Calculated properties

MgIn2SnAs4H (Cm), treated as non-magnetic; r2SCAN; volume per atom: 26 Å^3/atom
CuCdVO4 (Cmcm); r2SCANh; volume per atom: 12 Å^3/atom [expt.: volume 12.72 Å³/atom (diffraction)]
CsSrP (P4/nmm); r2SCAN; volume per atom: 39 Å^3/atom
Cd4Te3Se (P-43m); r2SCAN+rVV10; volume per atom: 33 Å^3/atom
WIr2 (Pnma); r2SCAN; volume per atom: 15 Å^3/atom
Ba6Bi3O2 (I4/mmm); r2SCAN+rVV10; volume per atom: 36 Å^3/atom
TaRe (Cmmm); r2SCAN; volume per atom: 16 Å^3/atom
RbCu4Se3 (P4/mmm); r2SCAN; volume per atom: 20 Å^3/atom
Mg5SeS4 (R-3m); r2SCAN; volume per atom: 18 Å^3/atom
Na2PdSe2 (Cmc21); r2SCANh; volume per atom: 22 Å^3/atom
CuZn2InSe4 (I-4); r2SCAN+rVV10; volume per atom: 23 Å^3/atom
Ba2P2TeO9 (P-1); r2SCAN; volume per atom: 15 Å^3/atom
Ba3ZnON2 (P4/mmm); r2SCAN+rVV10; volume per atom: 22 Å^3/atom
Mo3Zn3N (Fd-3m); PBEsol; volume per atom: 13 Å^3/atom
LiNb8O14 (Pbam); r2SCAN; volume per atom: 12 Å^3/atom
KLi2PSe4 (I-42m); r2SCAN+rVV10; volume per atom: 24 Å^3/atom